First-principles data

With LAK, we obtain for Sc6WO12 (R-3, No. 148) (at 4.5 GPa) a hole effective mass (harmonic mean over directions) of 1.223 mₑ.
Calculations on Ca3ZrTi2O9 (P-3m1) with SevenNet-l3i5 (machine-learned potential) yield a lowest Γ-point phonon frequency excluding acoustic modes (imaginary reported as negative) of -183.3 cm^-1.
Calculations on Ag2Pb3 (P6_3/mmc, No. 194) with GAM yield a computed E_gap of 0.0 eV.
With PET-OMat-S (machine-learned potential), we obtain for YbPt (Pm-3m) (-1.2% biaxial strain in the (111) plane) a cell volume per atom of 20 Å³/atom. Experiment gives unstrained YbPt (Pnma) a volume of 20.63 Å³/atom (diffraction).
With MACE-MPA-0 (machine-learned potential), we obtain for NbAg2 (P6/mmm) (on the lattice of NbCu2) an elastic constant C44 of 67.34 GPa, a polycrystalline Poisson's ratio ν (Hill average) of 0.370, a speed of sound (longitudinal, polycrystalline) of 6.777 km/s, an aggregate shear-wave velocity VS of 3.080 km/s and a Debye temperature from elastic constants of 429.1 K.
With r²SCAN, we obtain for YWAs3 (P21/m) (-1% biaxial strain in the (001) plane) a unit-cell edge length a of 7.290 angstrom, a lattice parameter b of 4.235 angstrom, a length of lattice vector c of 10.10 angstrom, a ρ_calc of 5.551 g/cm³, a nearest-neighbor distance averaged over all atoms of 2.492 angstrom and a distance from tungsten to the closest atom in its first coordination shell of 2.358 angstrom.
Calculations on NbPt2Se3Te3 (Cm, No. 8) (at 4 GPa) with HSE yield a computed E_gap of 0.0 eV.
With GGA-PBEsol, we obtain for L12 Fe3Ga (Pm-3m) a cell volume per atom of 12 Å³/atom. Experimentally, Fe3Ga (Pm-3m) has a volume of 12.67 Å³/atom (diffraction).
With HSE, we obtain for AuNi2InSn4 (P-3m1, No. 164) (+1% biaxial strain in the (11-20) plane, other dimensions held) a density of states within about 0.2 eV of the Fermi energy of 0.367 states/eV per atom, an E_strained − E_unstrained of 2.634 meV/atom and a half-trace of the in-plane stress tensor (compression negative) of 1.944 GPa.
Calculations on NbMo3S7Se (Cm, No. 8) with r²SCAN+D3(BJ) yield a cell volume per atom of 19 Å³/atom.
With PET-OMat-S (machine-learned potential), we obtain for LaPt2Ga2 (P4/nmm, No. 129) a formation enthalpy of -1.0 eV/atom.
Calculations on La3RuSn (Pm-3m, No. 221) (at 4 GPa) with HSE yield a computed E_gap of 0.0 eV.
With HSE, we obtain for Pb2Lu2O5 (P4/mmm, No. 123) (remark: doubtful: the cell is unstable against strain in DFT) an elastic constant C11 of 106.1 GPa, an elastic constant C12 of 206.3 GPa, an elastic constant C13 of 69.47 GPa, an elastic constant C33 of 134.8 GPa and an elastic constant C44 of 23.94 GPa.
With BEEF-vdW, we obtain for Rh3NiGa2 (P-3m1, No. 164) (-3% uniaxial strain along [1-100]) a density of states within about 0.2 eV of the Fermi energy of 0.797 states/eV per atom, a spin polarisation in the vicinity of the Fermi level of -43.66 % and a largest local magnetic moment (spin contribution) of 0.680 Bohr magnetons.
Calculations on UGe3 (Pm-3m, No. 221) with GGA-PBEsol yield a bulk modulus B0 of 125 GPa.
Calculations on Hf4GaC2Te (P-6m2, No. 187) with PET-OMat-S (machine-learned potential) yield a cell volume per atom of 17 Å³/atom.